Calculated properties

In the lab, unstrained NbN (P-6m2) shows a volume of 10.44 Å³/atom (diffraction). WC-type NbN (space group P-6m2) (-1% biaxial strain in the (0001) plane) was studied in optB88-vdW, where its mean atomic volume equals 10.8 Å3/atom.
Within LDA, SnGeS2 (space group P4/mmm) is found to have an incompressibility of 70 GPa.
rock-salt AgBr (space group Fm-3m) (+0.5% biaxial strain in the (111) plane) was studied in PW91, where its E_strained − E_unstrained equals 0.125 meV/atom and its average in-plane normal stress (+ tensile, − compressive) equals 0.182 GPa.
Within PBE, CdHg4Te5 (space group I-4m2) is found to have an E_f of -0.22 eV per atom.
Within GFN1-xTB (tight binding), Ga2PAs (space group Pmc21) (+2.4% uniaxial strain along [010]) is found to have an E_strained − E_unstrained of 3.723 meV/atom and a stress along the uniaxial loading direction (positive for tension) of 2.162 GPa.
A 2D form of GaSbBr6 (+3% biaxial strain in its plane) was studied in HSE06@PBE, where its calculated minimum vertical band gap equals 3.114 eV.
As measured, unstrained TiO2 (P42/mnm) has a volume of 10.41 Å³/atom (diffraction). Within PET-OMat-S (machine-learned potential), titania-II (+1.2% biaxial strain in the (010) plane) is found to have a mean atomic volume of 10.6 Å3/atom.
PbInNH2 (space group P-6m2) was studied in PBE (remark: doubtful), where its density of electronic states g(E) within roughly 0.2 eV on either side of the Fermi level equals 0.129 states/eV per atom.
Within PBE, MgCdZn2S4 (space group Pm) (-1.5% biaxial strain in the (001) plane) is found to have an electron effective mass of 0.19 mₑ.
Within PW91, Ge2SSe (space group P21/m) (-1.6% uniaxial strain along [100]) is found to have a direction-averaged hole mass m_h (harmonic mean) of 0.425 mₑ.
Within HSE06@PBE, sodium bismuthate(V) (space group C2/m) is found to have a calculated minimum vertical band gap of 2.619 eV.
Within SevenNet-0 (machine-learned potential), MoCoNiSi6 (space group P3m1) is found to have an E_f of -0.43 eV per atom.
cubic strontium nickel tungstate (space group Fm-3m) was studied in r²SCAN, where its magnetization M equals 0.20 μ_B/atom.
In the lab, Mo2N (I41/amd) shows a volume of 11.76 Å³/atom (diffraction). Within MACE-MPA-0 (machine-learned potential), β-dimolybdenum nitride is found to have a mean atomic volume of 12.3 Å3/atom.
Within rigid-ion Morse (force field), NiZnTi2O6 (space group R3) (-2% uniaxial strain along [1-100]) is found to have an E_strained − E_unstrained of 3.543 meV/atom and a stress along the uniaxial loading direction (positive for tension) of -5.527 GPa.
In experiments on CaS (Fm-3m), the smallest direct gap is 5.3 eV. Within PBEsol, B1 calcium sulphide is found to have a calculated minimum vertical band gap of 3.063 eV.